Calculated properties

DFT (r2SCAN) predicts that BaNi3 in R-3m (+2% strain along [0001], no Poisson relaxation) (remark: without LO-TO splitting) has an ω_max(Γ) of 263 cm⁻¹.

DFT (PBEsol) predicts that Sc2SSe2 in Immm (remark: without LO-TO splitting) has an ω_max(Γ) of 294 cm⁻¹.

DFT (r2SCAN) gives AlCu in P6/mmm (+1.2% axial strain in the [1-100] direction) (remark: doubtful: the k-mesh, or the interpolation on it, may be too coarse; without LO-TO splitting) an ω_max(Γ) of 359 cm⁻¹.

DFT (PBEsol) gives D022 NbPd3 (-1.5% equibiaxial strain in (110), other strain components zero) (remark: without LO-TO splitting) an ω_max(Γ) of 232 cm⁻¹.

PET-MAD-S 1.6 (machine-learned potential) predicts that K2HgSiSe4 in I-42m (remark: without LO-TO splitting) has an ω_max(Γ) of 394 cm⁻¹.

HSE06+D3 predicts that Cl3F in Cmc2_1 (P = 4 GPa) (remark: without LO-TO splitting) has an ω_max(Γ) of 642 cm⁻¹.

DFT-LDA predicts that Pb2SSe in I41/amd (at 1 GPa) (remark: without LO-TO splitting) has an ω_max(Γ) of 196 cm⁻¹.

MACE-MPA-0 (machine-learned potential) gives Sr2IrPdN2 in Pmmm (remark: without LO-TO splitting) an ω_max(Γ) of 599 cm⁻¹.

PET-OMat-S (machine-learned potential) gives Pt9Al2Sn in P-3m1 (remark: without LO-TO splitting) an ω_max(Γ) of 224 cm⁻¹.

N12 predicts that AgCuIn2Te4 in I-42m (ε_biax = +2% in the (001) plane) (remark: without LO-TO splitting) has an ω_max(Γ) of 164 cm⁻¹.

hybrid DFT (HSE06) gives LaAg2Al2 in I4/mmm (ε_biax = +1.5% in the (110) plane) (remark: without LO-TO splitting) an ω_max(Γ) of 325 cm⁻¹.

hybrid DFT (HSE06) gives WC-type molybdenum mononitride (remark: without LO-TO splitting) an ω_max(Γ) of 516 cm⁻¹.

r2SCAN+D3(BJ) predicts that Bi3SbS4Br4 in P1 (remark: without LO-TO splitting) has an ω_max(Γ) of 322 cm⁻¹.

r2SCAN+D3(BJ) predicts that 2H-SnS2 in P-3m1 (+0.75% shear strain between [0001] and [11-20]) (remark: without LO-TO splitting) has an ω_max(Γ) of 345 cm⁻¹. Experiment gives unstrained SnS2 (P-3m1) a highest zone-centre phonon of 339 cm⁻¹ (single crystal, room-temperature far-infrared reflectivity).

MACE-MPA-0 (machine-learned potential) predicts that MoMnFeAl in P4mm (remark: without LO-TO splitting) has an ω_max(Γ) of 303 cm⁻¹.

DFT (PBEsol) predicts that LaZnAl in Imm2 (+2% biaxial strain in the (001) plane) (remark: without LO-TO splitting) has an ω_max(Γ) of 267 cm⁻¹.

SevenNet-0 (machine-learned potential) gives Ba2InAuAs2 in P-6m2 (remark: without LO-TO splitting) an ω_max(Γ) of 140 cm⁻¹.

DFT (PBEsol) gives Ti2CSi in P63/mmc (+1% biaxial strain in the (0001) plane) (remark: without LO-TO splitting) an ω_max(Γ) of 637 cm⁻¹.

PET-OMAD-S (machine-learned potential) predicts that ordered Zn0.2Cd0.8S0.4Se0.6 in R3m (ε_biax = +2% in the (0001) plane) (remark: without LO-TO splitting) has an ω_max(Γ) of 285 cm⁻¹.

hybrid DFT (HSE06) gives beta-tungsten (ε_biax = -2.4% in the (110) plane) (remark: without LO-TO splitting) an ω_max(Γ) of 276 cm⁻¹.

DFT (r2SCAN) predicts that Pb3TeO4I2 in Amm2 (remark: without LO-TO splitting) has an ω_max(Γ) of 582 cm⁻¹.

DFT (PBEsol) gives AgAlSO5 in C2/c (remark: without LO-TO splitting) an ω_max(Γ) of 1091 cm⁻¹.

SevenNet-0 (machine-learned potential) predicts that Ca3CoO6 in C2/m (remark: without LO-TO splitting) has an ω_max(Γ) of 605 cm⁻¹.

hybrid DFT (HSE06) predicts that BaScSiF in P4/nmm (ε_biax = -1.5% in the (100) plane) (remark: without LO-TO splitting) has an ω_max(Γ) of 325 cm⁻¹.